Relaxed structures from a DFT study of Sr on W's site in WO3 (P21/c)

They can include metastable forms and reference structures, such as a clean host or a free molecule. Learned potentials proposed many of the starting structures, and made any amorphous part.

A periodic cell (O120SrW39, charge -3, atomic moments summing to 0.9 μB), relaxed in r2SCAN with forces of up to 0.15 eV/Å left:
160
Lattice="5.0934 -10.3897 7.7434 -10.3788 -5.1948 -7.7494 5.4774 -10.3897 -7.7316" pbc="T T T"
Sr -3.841 -14.479 -13.57
O -1.084 -16.564 -11.537
O -6.536 -11.237 -11.492
O -3.695 -14.885 -11.225
W 1.538 -14.21 -9.954
O 0.03 -18.428 -9.944
O -2.578 -18.001 -9.911
O -5.291 -13.181 -9.864
O 0.01 -13.216 -9.909
O -2.571 -12.793 -9.869
W -3.754 -14.165 -9.642
W -1.051 -22.015 -9.393
O -2.228 -20.606 -9.372
W -1.062 -16.8 -9.383
O 0.483 -15.833 -9.441
W -6.375 -11.603 -9.372
W -1.052 -11.605 -9.391
O -4.842 -10.609 -9.447
O 0.482 -10.604 -9.37
O -2.208 -10.213 -9.419
O -7.541 -10.196 -9.317
O -4.881 -15.816 -9.151
O -2.173 -15.411 -9.197
O 1.527 -19.193 -7.78
O 1.518 -13.989 -7.807
O -3.782 -8.805 -7.822
O -6.283 -6.973 -7.761
O -1.047 -22.441 -7.687
O -1.041 -17.321 -7.692
O 4.11 -12.201 -7.746
O -6.397 -12.031 -7.665
O -1.114 -12.009 -7.68
O -3.772 -13.923 -7.624
O 4.473 -10.229 -6.258
O -7.805 -5.728 -6.27
W 1.455 -19.581 -6.066
O -2.664 -15.849 -6.084
O -0.097 -15.396 -6.088
W 1.42 -14.371 -6.088
O -5.359 -10.205 -6.078
O -0.036 -10.146 -6.054
W -3.88 -9.152 -6.095
O 2.587 -21.026 -6.02
O -0.134 -20.468 -6.042
O 2.581 -15.803 -6.035
O 5.193 -15.338 -5.989
O 2.452 -10.689 -5.963
O -2.644 -10.578 -6.029
W 1.418 -9.065 -6.043
O -5.308 -5.031 -6.04
W -3.845 -14.486 -5.841
O -2.286 -18.408 -5.552
O 3.007 -18.399 -5.569
O 0.373 -12.782 -5.613
O 5.713 -12.694 -5.558
O -2.26 -8.02 -5.571
O -4.813 -7.614 -5.587
O 0.386 -7.527 -5.58
O 0.43 -17.965 -5.527
W -1.133 -17.005 -5.548
W 4.124 -16.955 -5.525
O 2.947 -13.275 -5.501
O -2.281 -13.187 -5.485
O -4.935 -12.783 -5.473
W 4.1 -11.852 -5.465
W -6.436 -11.801 -5.512
W -1.196 -11.766 -5.529
O -7.494 -8.19 -5.475
O 3.002 -7.993 -5.52
W -6.511 -6.624 -5.529
W -1.229 -6.547 -5.536
W -1.19 -22.086 -5.434
O 3.208 -23.629 -5.344
O 0.37 -22.818 -5.239
O -3.867 -14.683 -3.973
O 1.458 -19.847 -3.922
O 1.353 -14.648 -3.927
O 6.685 -14.625 -3.887
O -3.852 -9.442 -3.927
O 1.387 -9.379 -3.888
O -3.913 -4.243 -3.93
O 4.164 -21.685 -3.785
O -1.202 -16.572 -3.847
O 4.071 -16.593 -3.802
O 4.12 -11.403 -3.751
O -6.558 -11.286 -3.832
O -1.122 -11.325 -3.825
O -1.224 -6.194 -3.811
O -2.707 -12.785 -2.39
O -0.158 -18.424 -2.278
O -5.493 -13.17 -2.346
W 1.356 -19.415 -2.217
W 6.663 -19.426 -2.175
O -2.765 -18.022 -2.206
O 2.517 -18.016 -2.171
O 7.797 -18.002 -2.161
W 1.353 -14.229 -2.219
W 6.653 -14.213 -2.174
O -0.166 -13.223 -2.154
O 2.506 -12.843 -2.21
W -3.934 -9.025 -2.222
W 1.35 -9.027 -2.166
O -2.771 -7.619 -2.17
W 1.365 -3.828 -2.205
O -0.166 -2.831 -2.23
O -2.79 -2.43 -2.25
O 5.124 -18.419 -2.134
O 5.121 -13.213 -2.143
O -0.182 -8.022 -2.131
O 2.499 -7.612 -2.134
W -3.929 -14.101 -2.025
O 8.147 -20.622 -1.656
W -1.236 -16.821 -1.681
W 4.042 -16.821 -1.658
O -5.041 -15.803 -1.664
O 0.297 -15.833 -1.695
O 5.563 -15.813 -1.67
O -2.398 -15.444 -1.688
O 2.884 -15.422 -1.705
W -1.261 -11.626 -1.672
O -5.006 -10.615 -1.7
O -2.41 -10.227 -1.692
O 2.853 -10.24 -1.686
W -1.261 -6.419 -1.659
O 0.266 -5.42 -1.692
O -2.412 -5.014 -1.706
W 4.032 -11.632 -1.607
O 0.272 -10.612 -1.642
O -3.927 -13.756 -0.32
O 1.337 -14.003 -0.055
O 6.659 -19.131 -0.019
O 6.565 -13.914 -0.042
O -1.366 -12.051 0.035
O 1.367 -8.757 -0.032
O 1.301 -3.549 -0.021
O 3.971 -17.202 0.058
O 3.855 -12.12 0.081
O -1.312 -6.791 0.06
O 7.655 -15.756 1.605
O -0.265 -10.126 1.643
O 2.357 -5.459 1.634
O 2.426 -15.787 1.72
O 5.002 -15.35 1.703
W 6.521 -14.357 1.662
W 1.217 -14.339 1.667
O 2.394 -10.604 1.721
O 4.989 -10.23 1.662
W 1.254 -9.174 1.676
W 1.301 -4.003 1.68
O 0.28 -12.715 2.117
O 2.806 -13.241 2.25
O 5.472 -12.761 2.219
W -1.357 -11.787 2.247
W 3.906 -11.8 2.224
O 2.791 -8.006 2.241
O 0.192 -7.553 2.17
O 6.533 -14.654 3.836
O 1.204 -9.424 3.842
O 3.866 -11.357 3.924
W 3.852 -11.64 6.077

A periodic cell (O120SrW39, charge +1, atomic moments summing to 0.9 μB), relaxed in r2SCAN with forces of up to 0.14 eV/Å left:
160
Lattice="5.0934 -10.3897 7.7434 -10.3788 -5.1948 -7.7494 5.4774 -10.3897 -7.7316" pbc="T T T"
Sr -4.121 -14.772 -13.702
O -1.052 -16.541 -11.533
O -3.672 -14.905 -11.421
O -6.423 -11.159 -11.439
O 0.053 -18.411 -9.956
O -5.248 -13.162 -9.975
W -1.067 -21.904 -9.949
O -2.567 -18.01 -9.93
W 1.556 -14.229 -9.936
O 0.063 -13.203 -9.926
O -2.542 -12.86 -9.912
W -3.747 -14.222 -9.838
O -2.2 -20.612 -9.453
W -6.33 -11.563 -9.471
W -1.056 -16.812 -9.377
O 0.475 -15.808 -9.413
W -1.06 -11.622 -9.427
O -4.819 -10.583 -9.4
O -2.211 -10.229 -9.435
O -7.505 -10.211 -9.286
O -4.892 -15.78 -9.248
O -2.219 -15.442 -9.247
O -0.306 -23.774 -7.757
O -0.975 -22.57 -7.824
O 1.521 -19.177 -7.8
O 1.528 -13.985 -7.777
O -3.806 -13.878 -7.752
O -3.724 -8.758 -7.824
O -1.061 -17.332 -7.694
O -6.341 -12.122 -7.698
O 4.103 -12.068 -7.678
O -1.077 -12.018 -7.712
O -6.305 -6.983 -7.742
O -7.714 -5.577 -6.255
O -2.669 -15.837 -6.177
O 2.571 -21.017 -6.074
W 1.525 -19.524 -6.082
O -0.144 -15.429 -6.145
W -3.785 -14.441 -6.085
W 1.35 -14.434 -6.086
O -2.522 -10.533 -6.059
O -5.272 -10.253 -6.146
W -3.843 -9.122 -6.105
O -0.104 -20.466 -6.035
O 2.566 -15.823 -6.034
O 5.195 -15.295 -5.99
O 3.137 -10.367 -6.026
O 0.228 -10.31 -6.002
W 1.511 -9.027 -6.03
O -5.215 -5.089 -6.049
W -6.403 -11.879 -5.828
O 5.681 -12.418 -5.664
O 2.975 -23.661 -5.553
O 2.991 -18.378 -5.585
O -2.307 -13.194 -5.558
O 0.358 -12.864 -5.566
W -1.175 -11.761 -5.551
O -4.837 -7.653 -5.586
O 0.402 -7.623 -5.629
O -2.313 -18.401 -5.514
O 0.399 -17.965 -5.5
W -1.148 -17.028 -5.523
W 4.158 -16.895 -5.536
O -4.924 -12.822 -5.48
O -7.553 -8.098 -5.48
O -2.256 -8.001 -5.55
O 3.015 -7.84 -5.524
W -6.482 -6.563 -5.52
W -1.233 -6.521 -5.546
W -1.11 -21.993 -5.403
O 2.934 -13.348 -5.41
W 3.946 -11.914 -5.429
O 0.345 -22.94 -5.314
O -3.771 -14.801 -3.987
O -6.575 -11.201 -3.994
O 1.457 -19.842 -3.918
O 1.338 -14.695 -3.907
O 6.644 -14.56 -3.918
O -3.831 -9.448 -3.945
O 1.526 -9.401 -3.89
O -3.86 -4.242 -3.908
O 4.034 -21.815 -3.829
O 4.088 -16.557 -3.816
O -1.246 -16.521 -3.841
O -1.206 -11.398 -3.831
O -1.152 -6.183 -3.824
O 4.043 -11.414 -3.732
O -5.419 -13.193 -2.557
O -0.115 -18.371 -2.257
W -3.944 -14.264 -2.338
W 1.394 -19.372 -2.224
W 6.641 -19.422 -2.196
O -2.72 -18.043 -2.216
O 2.574 -18.004 -2.212
O 7.858 -18.025 -2.204
W 1.337 -14.23 -2.212
W 6.608 -14.166 -2.194
O -0.17 -13.215 -2.181
O -2.753 -12.909 -2.208
O 2.504 -12.839 -2.183
W -3.904 -9.006 -2.247
W 1.378 -9.005 -2.178
O -0.146 -8.006 -2.192
O -2.73 -7.631 -2.2
W 1.36 -3.815 -2.202
O -0.121 -2.769 -2.194
O -2.73 -2.433 -2.187
O 5.162 -18.381 -2.145
O 5.103 -13.185 -2.147
O 2.534 -7.602 -2.132
O -5.017 -10.643 -1.808
O 5.571 -20.994 -1.716
O 8.156 -20.612 -1.664
W 4.051 -16.783 -1.652
O 5.585 -15.788 -1.678
O 2.88 -15.412 -1.68
W -1.25 -11.627 -1.672
O 0.247 -10.604 -1.705
O -2.441 -10.265 -1.695
W -1.223 -6.415 -1.662
O 0.296 -5.398 -1.665
O -2.39 -5.032 -1.699
W -1.257 -16.817 -1.645
O 0.257 -15.795 -1.65
O -5.039 -15.707 -1.565
O -2.475 -15.444 -1.572
W 3.995 -11.61 -1.589
O 2.829 -10.226 -1.608
O -4.471 -13.241 -0.26
O 6.592 -13.911 -0.066
O 6.703 -19.177 -0.026
O 3.988 -17.206 0.05
O 1.349 -13.973 -0.034
O -1.319 -12.045 0.036
O 1.302 -8.78 -0.033
O -1.282 -6.805 0.047
O 1.309 -3.497 -0.022
O 3.905 -12.082 0.104
O 7.723 -15.731 1.56
W 6.548 -14.367 1.632
O 2.378 -5.398 1.562
O 2.491 -15.761 1.739
O 5.063 -15.396 1.675
W 1.227 -14.299 1.684
O 2.422 -10.571 1.732
O -0.29 -10.2 1.67
O 5.042 -10.192 1.675
W 1.184 -9.226 1.672
W 1.338 -3.952 1.674
O 0.176 -12.804 2.147
O 5.467 -12.775 2.208
W -1.485 -11.882 2.191
W 3.934 -11.779 2.245
O 2.787 -7.975 2.177
O 0.172 -7.569 2.174
O 2.793 -13.184 2.269
O 6.534 -14.661 3.848
O 1.211 -9.399 3.822
O 3.924 -11.331 3.951
W 3.816 -11.625 6.104

A periodic cell (O120SrW39, charge +3, atomic moments summing to 0.8 μB), relaxed in r2SCAN with forces of up to 0.13 eV/Å left:
160
Lattice="5.0934 -10.3897 7.7434 -10.3788 -5.1948 -7.7494 5.4774 -10.3897 -7.7316" pbc="T T T"
Sr -3.774 -14.689 -13.804
O -1.053 -16.485 -11.497
O -6.37 -11.287 -11.522
O -3.637 -14.871 -11.446
O 0.044 -18.402 -9.985
O -5.268 -13.182 -9.969
O -2.605 -17.981 -9.896
W 1.415 -14.369 -9.905
W -3.761 -14.17 -9.861
O 0.021 -13.226 -9.905
O -2.556 -12.815 -9.903
W -1.204 -16.877 -9.471
W -1.08 -21.94 -9.414
O -2.218 -20.536 -9.414
O 0.457 -15.875 -9.408
W -6.367 -11.576 -9.399
W -1.046 -11.581 -9.398
O -4.797 -10.6 -9.423
O -7.492 -10.168 -9.369
O -2.211 -10.193 -9.413
O -4.842 -15.797 -9.274
O -2.178 -15.408 -9.259
O 1.502 -19.154 -7.77
O 1.524 -13.982 -7.776
O -3.814 -13.909 -7.764
O -3.735 -8.751 -7.75
O -1.079 -22.382 -7.718
O -1.107 -17.365 -7.709
O 4.125 -12.149 -7.694
O -6.361 -11.998 -7.69
O -1.048 -11.999 -7.689
O -6.524 -6.673 -7.714
O -7.419 -5.926 -7.071
O -2.678 -15.792 -6.153
O 4.178 -10.093 -6.16
W 1.438 -19.531 -6.063
O -0.105 -15.387 -6.139
W -3.847 -14.366 -6.064
W 1.434 -14.44 -6.083
O -2.586 -10.621 -6.102
O 2.761 -10.502 -6.115
W -3.735 -9.257 -6.064
O 2.555 -20.993 -6.019
O -0.112 -20.481 -6.032
O 2.6 -15.82 -6.05
O 5.239 -15.299 -6
O -5.297 -10.17 -6.048
O 0.08 -10.231 -5.988
W 1.345 -8.913 -6.031
O -5.398 -4.978 -5.987
W -1.188 -17.033 -5.83
O 3.137 -23.635 -5.56
O -2.31 -18.384 -5.554
O 0.386 -17.916 -5.576
O -2.259 -13.203 -5.599
O 5.785 -12.557 -5.6
O 0.321 -7.498 -5.575
O 0.337 -23.028 -5.488
W -1.138 -22.108 -5.486
O 3.01 -18.39 -5.549
W 4.149 -16.976 -5.515
O 2.987 -13.306 -5.466
O -4.893 -12.771 -5.52
O 0.43 -12.824 -5.518
W -6.427 -11.77 -5.542
W -1.083 -11.829 -5.526
O -2.263 -8.023 -5.511
O -7.511 -7.922 -5.53
O 2.937 -7.922 -5.544
W -1.35 -6.462 -5.525
W 4.098 -11.916 -5.442
O -4.776 -7.588 -5.415
W -6.246 -6.624 -5.429
O -1.206 -16.477 -3.962
O -3.816 -14.659 -4.005
O 1.375 -19.746 -3.889
O 1.364 -14.66 -3.9
O 6.686 -14.535 -3.912
O -6.532 -11.284 -3.858
O -3.79 -9.463 -3.917
O 1.448 -9.35 -3.905
O -3.92 -4.264 -3.899
O 4.049 -21.754 -3.797
O 4.061 -16.555 -3.811
O -1.223 -11.426 -3.817
O 4.084 -11.442 -3.755
O -1.263 -6.116 -3.812
O -5.478 -13.125 -2.391
W -3.988 -14.119 -2.323
W 1.319 -19.421 -2.167
W 6.646 -19.368 -2.183
O 5.118 -18.388 -2.175
O -2.734 -17.981 -2.189
O 2.508 -17.995 -2.153
O 7.808 -17.968 -2.15
W -1.273 -16.693 -2.184
W 6.532 -14.291 -2.177
W 1.338 -14.195 -2.204
O -0.204 -13.219 -2.164
O 2.488 -12.817 -2.164
W -3.917 -9.008 -2.223
W 1.365 -8.972 -2.191
O -0.159 -7.976 -2.174
O -2.751 -7.603 -2.156
W 1.339 -3.807 -2.207
O -0.149 -2.785 -2.216
O -2.835 -2.434 -2.174
O -0.178 -18.373 -2.094
O 5.103 -13.197 -2.143
O 2.52 -7.572 -2.138
O -2.836 -12.79 -2.041
O -4.92 -15.928 -1.751
O -2.374 -15.341 -1.827
O 5.585 -20.991 -1.702
W 3.948 -16.842 -1.654
O 0.266 -15.841 -1.699
O 5.559 -15.819 -1.716
O 2.866 -15.396 -1.657
O -4.998 -10.589 -1.708
O 0.299 -10.594 -1.712
O -2.388 -10.202 -1.668
O 2.875 -10.193 -1.681
O 0.286 -5.382 -1.701
O -2.405 -4.99 -1.675
W -1.482 -1.361 -1.663
O 8.184 -20.581 -1.596
W -1.214 -11.574 -1.645
W 4.026 -11.58 -1.594
W -1.254 -6.394 -1.648
O -4.706 -14.961 -0.666
O 6.56 -19.079 -0.024
O 1.265 -13.969 -0.018
O 6.558 -13.928 -0.042
O 1.329 -8.782 -0.037
O 1.323 -3.512 -0.037
O 3.949 -17.201 0.059
O -1.256 -11.963 0.069
O 3.905 -12.044 0.097
O -1.273 -6.771 0.065
O 7.651 -15.743 1.64
O 2.321 -15.803 1.725
O 4.949 -15.347 1.686
W 6.483 -14.392 1.658
W 1.197 -14.207 1.711
O 2.419 -10.586 1.737
O 5.02 -10.191 1.691
O -0.265 -10.139 1.711
W 1.251 -9.186 1.676
O 2.454 -5.313 1.657
W 1.294 -3.951 1.666
O 2.798 -13.229 2.211
O 5.463 -12.755 2.231
O 0.228 -12.717 2.182
W -1.452 -11.753 2.218
W 3.94 -11.768 2.238
O 2.796 -7.946 2.181
O 0.21 -7.545 2.19
O 6.525 -14.601 3.83
O 1.259 -9.379 3.843
O 3.865 -11.368 3.953

A periodic cell (O120SrW39, charge -2), relaxed in r2SCAN with forces of up to 0.13 eV/Å left:
160
Lattice="5.0934 -10.3897 7.7434 -10.3788 -5.1948 -7.7494 5.4774 -10.3897 -7.7316" pbc="T T T"
O -1.084 -16.554 -11.567
O -3.717 -14.718 -11.627
O -6.503 -11.248 -11.513
O -2.619 -17.973 -9.954
W -3.738 -14.177 -10.002
W 1.602 -14.221 -9.966
O -5.285 -13.164 -9.993
O -2.55 -12.773 -10.048
O 0.001 -18.406 -9.941
O 0.032 -13.217 -9.932
W -1.066 -16.768 -9.456
O 0.47 -15.798 -9.485
W -1.135 -21.937 -9.371
O -2.255 -20.544 -9.404
O -4.845 -15.753 -9.383
O -2.225 -15.373 -9.419
W -0.999 -11.682 -9.431
W -6.357 -11.609 -9.419
O -4.841 -10.61 -9.443
O 0.478 -10.61 -9.36
O -7.538 -10.193 -9.362
O -2.194 -10.222 -9.446
O 1.525 -19.197 -7.79
O 1.527 -13.978 -7.833
O -3.745 -13.862 -7.833
O -3.791 -8.794 -7.836
O -6.262 -6.985 -7.76
O -1.209 -22.362 -7.67
O -1.085 -17.199 -7.747
O -1.16 -12.051 -7.727
O 4.142 -12.069 -7.743
O -6.415 -12.049 -7.715
Sr 1.535 -24.554 -6.458
O -7.851 -5.727 -6.282
W -3.821 -14.368 -6.154
W 1.442 -19.604 -6.078
O 2.595 -15.807 -6.06
O -2.648 -15.746 -6.147
W 1.516 -14.302 -6.098
O -5.379 -10.197 -6.077
O 4.911 -10.224 -6.133
O -0.137 -10.143 -6.088
W 1.442 -9.204 -6.074
W -3.886 -9.135 -6.102
O -5.325 -4.998 -6.051
O 2.601 -21.026 -6.021
O -0.117 -20.506 -6.048
O -0.056 -15.376 -6.049
O 5.2 -15.389 -6.035
O 2.464 -10.669 -6.001
O -2.692 -10.574 -6.034
O 2.989 -18.409 -5.553
O -2.308 -18.325 -5.639
O 0.396 -17.976 -5.551
W -1.102 -16.928 -5.573
O 2.941 -13.212 -5.607
O -4.922 -12.788 -5.573
O 0.328 -12.772 -5.636
O -2.293 -7.993 -5.592
O -4.846 -7.604 -5.599
O 0.363 -7.561 -5.582
W -6.544 -6.626 -5.554
W -1.243 -22.129 -5.463
W 4.095 -16.97 -5.534
O -2.343 -13.157 -5.521
O 5.682 -12.797 -5.537
W -6.439 -11.786 -5.521
W -1.194 -11.737 -5.536
W 4.201 -11.699 -5.531
O -7.513 -8.178 -5.472
O 2.934 -8.003 -5.514
W -1.166 -6.576 -5.539
O 0.299 -22.917 -5.353
O 3.263 -23.586 -5.239
O -3.899 -14.751 -4.027
O 1.454 -19.861 -3.919
O 6.66 -14.651 -3.887
O 1.395 -14.599 -3.933
O -3.896 -9.436 -3.921
O 1.347 -9.433 -3.899
O -3.864 -4.207 -3.947
O 4.249 -21.597 -3.788
O -1.241 -16.562 -3.848
O 4.074 -16.587 -3.815
O -6.466 -11.406 -3.792
O -1.138 -11.336 -3.824
O 4.08 -11.345 -3.792
O -1.223 -6.201 -3.815
O -2.683 -12.875 -2.448
O -0.158 -18.469 -2.27
W -3.679 -14.369 -2.328
W 1.479 -19.494 -2.204
W 6.65 -19.416 -2.188
O -2.788 -17.973 -2.176
O 2.502 -18.01 -2.202
O 7.795 -17.989 -2.189
W 1.37 -14.192 -2.224
W 6.597 -14.155 -2.2
O -0.175 -13.219 -2.165
O 5.066 -13.186 -2.219
O 2.492 -12.786 -2.211
W -3.96 -9.021 -2.218
W 1.347 -9.008 -2.196
O -0.205 -8.032 -2.163
O -2.79 -7.63 -2.18
O 2.476 -7.602 -2.21
W 1.371 -3.821 -2.201
O -0.171 -2.829 -2.206
O -2.766 -2.409 -2.245
O 5.109 -18.41 -2.142
O -5.483 -13.274 -2.076
O 8.164 -20.599 -1.712
W -1.112 -16.992 -1.715
W 4.045 -16.801 -1.67
O -4.981 -15.819 -1.703
O 0.265 -15.828 -1.73
O 5.546 -15.789 -1.67
O 2.862 -15.416 -1.729
W -1.254 -11.626 -1.674
W 4.033 -11.571 -1.687
O -5.056 -10.602 -1.663
O -2.461 -10.274 -1.721
O 2.838 -10.196 -1.687
W -1.248 -6.439 -1.681
O 0.259 -5.419 -1.706
O -2.41 -5.017 -1.721
O -2.381 -15.413 -1.618
O 0.239 -10.606 -1.602
O -4.651 -13.404 -0.87
O 1.332 -14 -0.087
O 6.527 -13.906 -0.082
O 1.367 -8.7 -0.068
O 6.647 -19.172 -0.04
O 3.959 -17.186 0.041
O -1.436 -12.111 0.018
O 3.951 -12.027 0.013
O -1.32 -6.818 0.032
O 1.31 -3.581 -0.02
O 7.658 -15.707 1.629
W 1.241 -14.367 1.638
W 6.526 -14.306 1.64
O 5.026 -10.164 1.573
O -0.25 -10.123 1.558
W 1.253 -9.14 1.631
O 2.433 -15.757 1.698
O 5.016 -15.335 1.723
O 2.42 -10.552 1.67
O 2.388 -5.455 1.692
W 1.263 -4.009 1.686
O 0.313 -12.684 2.102
O 2.828 -13.173 2.178
O 5.482 -12.713 2.179
W 3.923 -11.748 2.182
O 2.791 -7.991 2.227
O 0.181 -7.564 2.158
W -1.286 -11.756 2.263
O 6.54 -14.585 3.831
O 1.184 -9.421 3.832
O 3.896 -11.32 3.892
W 3.872 -11.608 6.049

A periodic cell (O48SrW15, charge -2), relaxed in r2SCAN with forces of up to 0.57 eV/Å left:
64
Lattice="0 -10.3897 0 10.5708 0 0.0118 5.0934 -5.1948 7.7434" pbc="T T T"
O 3.785 -6.99 0.037
O 9.447 -6.875 0.041
O 6.551 -3.527 0.042
O 9.265 -1.804 0.012
O 2.715 -10.777 1.393
O 9.274 -10.11 1.409
O 7.861 -10.511 1.535
O 7.656 -5.395 1.54
O 4.881 -5.032 1.564
O 5.289 -10.212 1.728
W 6.555 -8.888 1.681
O 2.273 -5.5 1.653
O 10.27 -4.765 1.74
W 1.369 -3.895 1.651
Sr 11.519 -9.408 1.906
W 6.385 -4.11 1.869
O 5.459 -7.493 2.14
O 10.894 -2.189 2.104
W 3.997 -11.691 2.187
O 8.103 -7.91 2.167
W 3.747 -6.613 2.223
W 9.274 -6.372 2.232
O 2.872 -2.895 2.16
O 5.521 -2.42 2.23
W 9.2 -1.546 2.228
O 8.112 -2.909 2.294
O 2.905 -8.107 2.414
O 10.765 -7.258 2.395
O 6.455 -4.374 3.737
O 6.622 -9.378 3.773
O 11.847 -4.173 3.812
O 9.267 -11.349 3.887
O 3.8 -11.247 3.887
O 3.84 -6.096 3.905
O 9.017 -5.992 3.929
O 11.798 -9.772 4.259
O 4.879 -13.174 5.331
O 7.661 -12.822 5.316
W 6.522 -9.027 5.496
O 4.967 -8.01 5.483
O 10.201 -7.991 5.454
W 11.817 -3.821 5.537
O 10.254 -13.194 5.569
O 12.914 -12.765 5.57
O 7.639 -7.611 5.568
O 12.896 -7.617 5.561
W 6.409 -14.102 5.683
W 11.691 -8.981 5.819
O 5.397 -10.581 5.973
O 7.945 -10.263 6.007
O 10.674 -5.36 6.002
W 9.127 -11.694 6.106
W 14.44 -11.578 6.094
W 14.427 -6.488 6.068
W 9.158 -6.383 6.065
O 5.316 -5.422 6.068
O 7.956 -5.054 6.132
O 13.244 -5.029 6.086
O 10.552 -10.629 6.331
O 13.305 -10.219 6.298
O 6.369 -13.78 7.399
O 11.724 -13.855 7.683
O 6.466 -8.767 7.667
O 9.293 -6.917 7.725

A periodic cell (O120SrW39, charge -2), relaxed in r2SCAN with forces of up to 0.12 eV/Å left:
160
Lattice="5.0934 -10.3897 7.7434 -10.3788 -5.1948 -7.7494 5.4774 -10.3897 -7.7316" pbc="T T T"
Sr -3.963 -14.531 -13.569
O -1.067 -16.551 -11.544
O -6.478 -11.193 -11.5
O -3.687 -14.867 -11.231
O 0.044 -18.399 -9.97
W 1.537 -14.201 -9.952
O -2.575 -17.992 -9.929
O -5.283 -13.159 -9.888
O 0.019 -13.19 -9.927
O -2.567 -12.783 -9.852
W -3.755 -14.148 -9.643
W -1.045 -21.994 -9.412
O -2.233 -20.594 -9.394
W -1.066 -16.79 -9.381
O 0.475 -15.808 -9.427
W -6.359 -11.581 -9.375
W -1.049 -11.588 -9.4
O -4.828 -10.581 -9.435
O -2.206 -10.195 -9.422
O -7.538 -10.19 -9.328
O -4.889 -15.812 -9.17
O -2.18 -15.41 -9.194
O 1.529 -19.123 -7.798
O 1.516 -13.97 -7.799
O -3.747 -8.767 -7.828
O -6.31 -6.948 -7.761
O -1.044 -22.416 -7.709
O -1.056 -17.339 -7.7
O 4.167 -12.143 -7.7
O -6.374 -12.03 -7.674
O -1.079 -11.994 -7.688
O -3.79 -13.925 -7.637
O 4.172 -10.113 -6.214
O -7.819 -5.69 -6.239
O 2.56 -20.981 -6.06
O -0.139 -20.414 -6.072
W 1.444 -19.498 -6.087
O -2.677 -15.848 -6.111
O -0.126 -15.397 -6.146
W 1.369 -14.39 -6.096
O -2.568 -10.537 -6.05
O 2.761 -10.507 -6.135
O -5.316 -10.211 -6.108
W -3.865 -9.125 -6.107
O -5.32 -5.004 -6.055
O 2.58 -15.789 -6.04
O 5.215 -15.316 -6.01
O 0.136 -10.198 -6.05
W 1.387 -8.902 -6.043
W -3.851 -14.482 -5.839
O 3.005 -18.372 -5.564
W -1.172 -17 -5.553
O 0.397 -12.8 -5.598
O 5.767 -12.65 -5.576
O -4.811 -7.599 -5.611
O 0.367 -7.479 -5.59
W -1.329 -6.459 -5.554
O -2.3 -18.404 -5.525
O 0.426 -17.922 -5.525
W 4.133 -16.924 -5.534
O 2.975 -13.301 -5.473
O -2.261 -13.175 -5.512
O -4.91 -12.777 -5.474
W 4.118 -11.946 -5.475
W -6.415 -11.805 -5.529
W -1.182 -11.753 -5.549
O -7.477 -8.179 -5.482
O -2.258 -7.998 -5.543
O 3.009 -7.919 -5.52
W -6.513 -6.597 -5.535
O 3.117 -23.603 -5.441
W -1.159 -22.02 -5.448
O 0.391 -22.79 -5.308
O -3.85 -14.672 -3.984
O -3.852 -9.441 -3.95
O 1.45 -19.833 -3.937
O -1.214 -16.534 -3.863
O 1.338 -14.659 -3.937
O 6.683 -14.607 -3.903
O -6.54 -11.261 -3.858
O 1.456 -9.363 -3.92
O -3.914 -4.215 -3.93
O 4.082 -21.695 -3.808
O 4.08 -16.552 -3.815
O 4.114 -11.429 -3.793
O -1.12 -11.31 -3.844
O -1.232 -6.128 -3.83
O -5.477 -13.145 -2.356
O -2.713 -12.76 -2.382
O -0.144 -18.394 -2.277
W -3.931 -9.007 -2.252
W 1.365 -19.398 -2.233
W 6.657 -19.394 -2.185
O 5.129 -18.388 -2.159
O -2.756 -18.021 -2.232
O 2.532 -18.001 -2.207
O 7.817 -17.989 -2.188
W 1.335 -14.22 -2.233
W 6.654 -14.201 -2.189
O -0.173 -13.205 -2.178
O 5.119 -13.198 -2.152
O 2.504 -12.843 -2.224
W 1.373 -9.007 -2.197
O -0.153 -7.998 -2.18
O -2.748 -7.612 -2.215
W 1.358 -3.821 -2.218
O -0.162 -2.812 -2.211
O -2.779 -2.424 -2.206
O 2.522 -7.596 -2.147
W -3.919 -14.08 -2.022
O 5.575 -20.971 -1.658
W -1.247 -16.813 -1.685
W 4.031 -16.798 -1.66
O -5.046 -15.79 -1.702
O 0.282 -15.812 -1.689
O 5.553 -15.787 -1.667
O -2.405 -15.432 -1.707
O 2.868 -15.41 -1.699
W -1.25 -11.594 -1.691
O -5.002 -10.583 -1.71
O 0.281 -10.59 -1.681
O -2.407 -10.201 -1.702
O 2.856 -10.236 -1.701
W -1.257 -6.411 -1.671
O 0.268 -5.403 -1.687
O -2.416 -5.014 -1.706
O 8.148 -20.607 -1.63
W 4.03 -11.633 -1.597
O -3.946 -13.795 -0.308
O 1.306 -13.962 -0.057
O 6.636 -19.038 -0.036
O 6.572 -13.884 -0.049
O -1.353 -12.015 0.016
O 1.362 -8.752 -0.043
O -1.312 -6.795 0.044
O 1.333 -3.535 -0.027
O 3.946 -17.196 0.053
O 3.852 -12.11 0.087
O 7.653 -15.729 1.597
W 6.502 -14.347 1.646
O -0.27 -10.122 1.65
O 2.387 -5.46 1.603
O 2.374 -15.767 1.719
O 4.984 -15.336 1.654
W 1.146 -14.242 1.669
O 2.393 -10.593 1.717
O 4.98 -10.222 1.677
W 1.244 -9.167 1.665
W 1.344 -4.01 1.665
O 0.216 -12.692 2.12
O 2.782 -13.232 2.237
O 5.457 -12.752 2.225
W 3.892 -11.793 2.233
W -1.461 -11.747 2.213
O 2.803 -7.998 2.23
O 0.19 -7.538 2.164
O 6.501 -14.651 3.824
O 1.214 -9.407 3.836
O 3.84 -11.362 3.935
W 3.849 -11.617 6.091
